Simulation summary

With SCAN, we obtain for a freestanding sheet of HfTe2 (hafnium ditelluride) (isotropic in-plane strain of +3%) an electron affinity of 4.74 eV. With LDA, we obtain for HfSSe (P3m1, trigonal) (biaxially strained by -3% in the (0001) plane) a lowest optical phonon at the zone centre (negative if imaginary) of 117.9 cm⁻¹. Calculations on MgLaYO4 (I4mm, tetragonal) (P = 4 GPa) with PBEsol yield a volume of 12.3 Å³ per atom. Calculations on ordered Zr0.5Ti0.5N (P2/m, monoclinic) (+1.2% uniaxial deformation along [001]) with MACE-MPA-0 (machine-learned potential) yield a volume of 11.0 Å³ per atom. With PBEsol, we obtain for In3Ga3N4As2 (Cm, monoclinic) (biaxially strained by +1% in the (001) plane) a density of states within about 0.4 eV of the Fermi level of 0.085 states/eV per atom and a mean in-plane stress, positive in tension of 1.320 GPa. With PBEsol, we obtain for OsSb2 (osmium diantimonide) (Pnnm, orthorhombic) an electron effective mass of 0.67 electron masses. In the lab, HfO2 (P21/c) shows a Debye temperature of 484 K (polycrystal, from elastic constants, from sonic-resonance elastic moduli). Calculations on HfO2 (hafnium oxide) (Pbca, orthorhombic) with PBEsol yield an elastic Debye temperature of 413.5 K. In the lab, unstrained SiO2 (P6222) shows a volume of 13.23 Å³/atom (diffraction). Calculations on SiO2 (P6222) (+1.5% biaxial strain in the (0001) plane) with PBEsol yield a volume of 14.0 Å³ per atom.